Calculated properties

According to PBEsol, InZr2C MAX phase has a calculated bandgap energy of 0.00 eV.
In experiments on bulk LaLuO3 (perovskite, Pnma), the optical gap is 5.6 eV. According to PBE0@PBE, the (001) surface of monoclinic LaLuO3 (lanthanum lutetium oxide) in #11 (film thickness 13.3 Å) has a calculated bandgap energy of 4.92 eV.
According to HSE06, a (11-20) film of GaSb (about 8 Å thick, with P for the outermost Sb) has a calculated bandgap energy of 1.93 eV.
At the HSE06 level, hexagonal Mg2CaS3O12 in #176 shows a calculated bandgap energy of 7.89 eV.
According to GLLB-SC, trigonal ordered Mg0.5Zn0.5Te in #156 has a calculated bandgap energy of 2.06 eV.
At the MS2 level, the (100) surface of tetragonal LaSbTe in #129 (film thickness 10.9 Å) shows a calculated bandgap energy of 0.00 eV.
In experiments on bulk MgO (Fm-3m), the band gap is 7.8 eV. At the HSEsol level, the (001) surface of periclase (magnesium oxide) (film thickness 12.7 Å) shows a calculated bandgap energy of 5.01 eV.
According to GLLB-SC, the (100) surface of orthorhombic Al2InP2As in #44 (film thickness 4.0 Å) has a calculated bandgap energy of 3.32 eV.